Calculations on TiNbCu2 in P-6m2 with r2SCAN+rVV10 yield a theoretical band gap of 0.00 eV.
Calculations on 2H delafossite CuInO2 (pressure: 8 GPa) with HSE06 yield a theoretical band gap of 1.91 eV.
With AM05, we obtain for cubic ReO3 a theoretical band gap of 0.00 eV. In experiments on it, the band gap is 0 eV (metallic, no gap).
With PBE0@PBE, we obtain for NaCl-type CsF a theoretical band gap of 8.27 eV. Experimentally, it has a band gap of 9.9 eV.
Calculations on InAl2AsSb2 in I-4m2 (on the lattice of GaAl2AsSb2) with TPSS yield a theoretical band gap of 0.60 eV.
With HSE06@PBE, we obtain for the gallium yttrium nitride Ga2YN3 in I-4m2 a theoretical band gap of 2.22 eV.
With PBE, we obtain for bcc Ba (pressure: 3 GPa) a theoretical band gap of 0.00 eV. When Ba (bcc, Im-3m) at ambient pressure is measured, the band gap is 0 eV (a metal, no gap).
With HSE06@PBE, we obtain for the barium sulfide BaS3 in P-421m (-1% biaxial strain parallel to (110)) a theoretical band gap of 2.36 eV. In experiments on BaS3 (P-421m), the band gap is 2.51 eV (nanostructure, diffuse reflectance).
Calculations on the zinc cadmium telluride ZnCd3Te4 in P-43m with HSE06+D3(BJ) yield a theoretical band gap of 1.70 eV.
Calculations on the lithium fluoride LiF (pressure: 3 GPa) with GW (G0W0@PBEsol) yield a theoretical band gap of 13.86 eV. As measured, LiF (Fm-3m) at ambient pressure has a band gap of 13.6 eV (direct).
With r2SCAN, we obtain for hexagonal CdS a theoretical band gap of 1.52 eV. Measurements on it find a band gap of 2.4 eV (greenockite).
With PBE+D3(BJ), we obtain for rock-salt BaTe in Fm-3m (under uniaxial strain of -0.75% in the [001] direction) a theoretical band gap of 1.51 eV.
With PBEsol, we obtain for Ga2PAs in R-3m a theoretical band gap of 0.00 eV. Experimentally, GaP0.5As0.5 (alloy, F-43m) has a band gap of 2.05 eV.
Calculations on rock-salt CsCl in Fm-3m with PBE yield a theoretical band gap of 4.85 eV. Experimentally, CsCl (Pm-3m) has a band gap of 8.2 eV.
Calculations on the sodium chloride NaCl (under uniaxial strain of +1.6% in the [110] direction) with GLLB-SC yield a theoretical band gap of 9.44 eV. As measured, unstrained NaCl (Fm-3m) has a band gap of 8.97 eV.
With PBEsol, we obtain for SrLa3Bi2 intermetallic in Immm a theoretical band gap of 0.00 eV.
Calculations on sphalerite-type CdSe with HSE06 yield a theoretical band gap of 1.24 eV. Measurements on it find a band gap of 1.7 eV (sphalerite, 300 K, direct).
With WC, we obtain for TiTaCN in P3m1 a theoretical band gap of 0.00 eV.
With HSE06, we obtain for alpha-Li2O ([001], [110] shear strain component = +1.5%) a theoretical band gap of 6.63 eV. In the lab, unstrained Li2O (Fm-3m) shows a band gap of 8.0 eV.
Calculations on AlP3N4 in P-43m with PBEsol yield a theoretical band gap of 0.00 eV.
Calculations on zinc-blende GaP in F-43m (at 0.5 GPa) with HSE06@PBE yield a theoretical band gap of 2.24 eV. In experiments on GaP (cubic, F-43m) at ambient pressure, the band gap is 2.26 eV (300 K).
Calculations on B1 LaS (pressure: 2 GPa) with PBEsol yield a theoretical band gap of 0.00 eV. When LaS (Fm-3m) at ambient pressure is measured, the band gap is 0 eV (a metal, no gap).
Calculations on Ti2CN in R3m with r2SCAN yield a theoretical band gap of 0.00 eV.
With AM05, we obtain for the copper zinc oxide CuZnO2 in I-42d a theoretical band gap of 0.00 eV.